First-principles data

Mg2ZnGa (space group Fm-3m, #225) by r2SCAN → crystallographic density Dx 4.25 g cm⁻³, energy above the lowest-energy combination of other phases 65 meV/atom, cohesive energy (E_coh) 2.03 eV atom⁻¹, D(EF) 0.27 per eV per atom
LiGd2Os (space group Fm-3m, #225) by the free ion's multiplets → effective paramagnetic moment μ_eff of the isolated f-electron ion at 300 K 7.9 μB
Fe2OF3 (space group Amm2) by r²SCAN+U → crystallographic density Dx 4.40 g cm⁻³, energy above the lowest-energy combination of other phases 29 meV/atom
SrZnOTe (space group P6_3mc, #186) by HSE06 → magnetization M 0.00 μ_B/atom
Pb3GeTe4 (space group R-3m, #166) by rev-vdW-DF2 → magnetization M 0.00 μ_B/atom
LaMn3Ni2 (space group P6/mmm, #191) by r2SCAN → crystallographic density Dx 6.92 g cm⁻³, energy above the lowest-energy combination of other phases 44 meV/atom, cohesive energy (E_coh) 3.98 eV atom⁻¹, D(EF) 0.76 per eV per atom
LiBaVO4 (space group P6_3, #173) by PBE → magnetization M 0.00 μ_B/atom
VRuIrZn (space group P4/nmm, #129) by r2SCAN → volume per atom 13.4 Å^3/atom
Li2Mn2O3 (space group I4/mmm, #139) by r2SCAN → crystallographic density Dx 4.31 g cm⁻³, energy above the lowest-energy combination of other phases 107 meV/atom, cohesive energy (E_coh) 4.44 eV atom⁻¹, D(EF) 0.19 per eV per atom
Li2MgAg (space group Fm-3m) by PBE → crystallographic density Dx 3.49 g cm⁻³, energy above the lowest-energy combination of other phases 30 meV/atom, cohesive energy (E_coh) 1.97 eV atom⁻¹, D(EF) 0.40 per eV per atom
CsAu3O2 (space group P-3m1, #164) by r²SCAN+rVV10 → modulus of elasticity in shear 6 GPa, Young's modulus (Y) 15 GPa
Cs2KInH6 (space group Fm-3m, #225) by r2SCAN → formation enthalpy -0.22 eV atom⁻¹
RbCrCl3 (space group C2/c, #15) by PBE → formation enthalpy -1.42 eV atom⁻¹
K2Np3O10 (space group I4/mmm, #139) by r2SCAN → formation enthalpy -2.78 eV atom⁻¹
ordered Cs0.5Li0.5Sn (space group Fd-3m, #227) by r2SCAN → magnetization M 0.00 μ_B/atom
SbAsBr5F3 (space group Cm, #8) by r²SCAN+D4 → magnetization M 0.00 μ_B/atom
SrNd2O4 (space group Pnma, #62) by r2SCAN → formation enthalpy -3.41 eV atom⁻¹
Ac2SbI3 (space group Pc, #7) by HSE06 → theoretical lowest direct bandgap 1.51 eV
barium orthothiosilicate (Ba2SiS4) (space group Pnma, #62) by r²SCANh → theoretical VBM–CBM gap 4.17 eV
CsPaO3 (space group P6_3/mmc, #194) by r2SCAN → formation enthalpy -3.24 eV atom⁻¹
thortveitite-type cadmium diarsenate (space group C2/m, #12) by r²SCANh → volume per atom 13.7 Å^3/atom; vs experiment: volume 13.55 Å³/atom (293 K, diffraction)
Sr2TiVO6 (space group P4/mmm, #123) by r²SCAN+U → site magnetic moment (max.) 0.83 μB, μ0M 0.00 T, absolute spin polarisation at the Fermi level 0.0 %, ferromagnetic stabilization energy relative to the lowest competing magnetic order -2 meV per magnetic atom
Cs2VBr6 (space group I4/mmm), bands: r2scan by r2SCAN → bandwidth W of the frontier d manifold 0.32 eV, t_max (frontier d bands) 0.035 eV, energy spread of the frontier d-orbital levels 0.02 eV
alpha-manganous sulfide (space group Fm-3m, #225) by r²SCAN, fully quasi-harmonic → mean linear thermal expansion coefficient at 300 K within the full quasi-harmonic approximation (r2SCAN) 15.7 10⁻⁶/K
Eu2VO4 (space group I4/mmm, #139) by PBE → magnetization M 1.74 μ_B/atom
Cu2FeCrS4 (space group I-4, #82) by r2SCAN → crystallographic density Dx 4.17 g cm⁻³, cohesive energy (E_coh) 4.02 eV atom⁻¹, D(EF) 0.40 per eV per atom
La2SnI2 (space group R-3m, #166) by r²SCAN+rVV10 → magnetization M 0.00 μ_B/atom
Na12Zn4As3 (space group R3m) by PBE → magnetization M 0.00 μ_B/atom
ZnMnTc2O6 (space group R3, #146) by r²SCAN+U → formation enthalpy -1.78 eV atom⁻¹
Co2WAl (space group Fm-3m) by r2SCAN → site magnetic moment (max.) 1.37 μB, μ0M 0.68 T, absolute spin polarisation at the Fermi level 88 %, ferromagnetic stabilization energy relative to the lowest competing magnetic order 100.8 meV per magnetic atom
Cs3Mo2Br9 (space group P-3m1) by r²SCAN+rVV10 → site magnetic moment (max.) 2.10 μB, μ0M 0.00 T, ferromagnetic stabilization energy relative to the lowest competing magnetic order -37.5 meV per magnetic atom
LiBH4 (space group Cmc21) by a fit to the RPA's screening (on r²SCAN's bands) → range-separation parameter 1.22 Å⁻¹